First-principles data

crystal; space group; system; theory; result; lab value
Ca3PBr3; Pm-3m; [001] axis strained uniaxially by -0.5%; HSEsol; theoretical direct band gap 2.470 eV; -
InGeI2Br; Cm; -; r2SCAN; "unit-cell parameter a 14.70 Å; b 4.336 Å; unit-cell parameter c 11.93 Å; ρ 4.696 g/cm3; average distance from each atom to its closest neighbor 2.888 Å; lattice angle β of the conventional cell 104.3 degrees"; -
LiAuH2; R-3m; -; vdW-DF2; "C13 15.77 GPa; C33 81.28 GPa; C44 14.50 GPa; Poisson's ratio (Hill) 0.278; longitudinal wave velocity of the polycrystalline aggregate 2.624 km s⁻¹; transverse sound velocity vt of the polycrystalline aggregate 1.455 km s⁻¹"; -
TaIrCoAl; R3m; -; PBEsol; E_form -0.58 eV per atom; -
ordered Hf0.25Zr0.5Ti0.25O2; Pm; (001)-plane biaxial strain: +3%; PBEsol; "lowest zone-center optical phonon frequency (negative if imaginary) -156.3 1/cm; average ε∞ 3.414; long-wavelength index of refraction (isotropic average) 1.848"; -
LuSbO4; Cmmm; lattice fixed to that of ScSbO4; HSE06+BSE; refractive index at λ = 589 nm from the Bethe–Salpeter equation 2.005; -
CrB4; Immm; uniaxial [100] strain of +1.6%, laterally clamped; r2SCAN; "density of states within about 0.2 eV of the Fermi energy 0.120 states/eV per atom; strain energy per atom 2.899 meV atom⁻¹; axial stress under uniaxial loading (tensile positive) 7.714 GPa"; -
SnO2; P2_1/c; -; r²SCAN+rVV10; volume 11.7 Å^3/atom; SnO2 (P42/mnm): volume 11.97 Å³/atom (diffraction)
CaLaZn4; Imm2; -; PET-OMat-S (machine-learned potential); volume 22.1 Å^3/atom; -
Ti5Cu3; P-4m2; -; PET-OMat-S (machine-learned potential); E_form -0.04 eV per atom; -
Pt3TeS3Se2; P3m1; -; LDA; density of states within about 0.2 eV of the Fermi energy 0.203 states/eV per atom; -
MgGaAlSeSTe2; P1; +1.5% biaxial strain in the (010) plane, other dimensions held; GW (G0W0@r²SCAN); theoretical energy gap 3.10 eV; -
KYO2; P63/mmc; -; RS-DDH; theoretical direct band gap 6.679 eV; -
HfSn2O6; P-31m; uniaxial [0001] strain of +2.4%, laterally clamped; r2SCAN; "strain energy per atom 5.303 meV atom⁻¹; axial stress under uniaxial loading (tensile positive) 5.795 GPa"; -
Sc2Co3Ga; R-3m; -; PET-OMat-S (machine-learned potential); K0 128 GPa; -
Os2B3; P6_3/mmc; -; r2SCAN; "ρ 14.27 g/cm3; average distance from each atom to its closest neighbor 2.071 Å; unit-cell parameter a 2.934 Å; unit-cell parameter c 12.88 Å; avg. NN distance at the Os site (7 neighbors) 2.204 Å"; density 14.48 g/cm³ (hexagonal, theoretical density), a = 2.909, c = 12.945 Å